First-principles data

With DFT (LDA), we obtain for the hcp elemental lithium (0001) surface (10.0 Å film) a WF of 3.45 eV. Experiment gives Li (Im-3m) a work function of 2.93 eV (polycrystal, field emission).
Calculations on a neutral native germanium interstitial in Sn₂GeSi in P3m1 (32-atom cell) with RPBE yield a theoretical HOMO-LUMO energy gap ΔEHL of 0.000 eV.
With DFT-r2SCAN, we obtain for KLi₃PbO₄ in P1̄ an average ε∞ of 3.579 and a long-wavelength refractive index n∞ averaged over polarisation directions of 1.892.
With SevenNet-0+D3(BJ) (machine-learned potential), we obtain for GaAlO₃ in R3m (remark: doubtful: it relaxed to a cell whose proportions differ from the given one's by over 8%) an E_f of -2.40 eV/atom.
Calculations on a neutral vacant rubidium site in Rb₂KTaO₈ in I4̄2m (24-atom cell) with AM05 yield a total magnetic moment per cell of 0.999 μB and a maximum atom-resolved spin moment of 0.098 μB.
With DFT-r2SCAN, we obtain for the (001) surface of NiO (nickelous oxide) in Fm3̄m (4.1 Å film) (remark: not the ground state) a theoretical bandgap energy of 0.19 eV. Measurements on bulk NiO (rocksalt, Fm-3m) find a band gap of 3.8 eV (reflectance).
With DFT-PBE, we obtain for the t-tellurium (0001) surface (9.9 Å film) (remark: doubtful) a shortest interatomic distance d_min of 2.754 Å.
Calculations on gamma-indium(II) selenide with rev-vdW-DF2 (remark: doubtful: it includes the strain energy of another functional's geometry) yield an E_f of -0.48 eV/atom. In the lab, it shows a formation enthalpy of -118 kJ/mol (rhombohedral, 298 K).